Compound  Symmetry  System  Theory  Mean atomic volume [Å3/atom]  experiment
C6H15N3O7  P2_1, #4  external pressure of 0.5 GPa  r2SCAN+D3(BJ)  8  C6H15N3O7 (P21) at ambient pressure: volume = 8.63 Å³/atom (98 K, diffraction)
ScFe5  P6/mmm, #191  -  MACE-MPA-0 (machine-learned potential)  14  -
Hf7AlC2N2  Pmm2, #25  (001) in-plane biaxial strain of +3%  r²SCAN  16  -
Ba4GeBr10  I4/m, #87  -  r²SCAN  36  -
MnCo2Ge  Fm-3m, #225  -  GGA-PBEsol  11  -
HgIn4Sb4Se  R3m, #160  -  r²SCAN  34  -
Mg2SnO4  I-42d, #122  -  SevenNet-l3i5 (machine-learned potential)  14  -
Hf2ZrTiO8  C2/m  -  GGA-PBEsol  12  -
Ce2Cu2O2TeS  Imma, #74  -  GGA-PBEsol  17  -
SrBa2PbTe4  P2/m, #10  -  r²SCAN  40  -
Nb4MoSi3C8  P3m1, #156  (0001) in-plane biaxial strain of -0.8%  GGA-PBEsol  12  -
W2Ag  Fmmm  -  r2SCAN+rVV10  16  -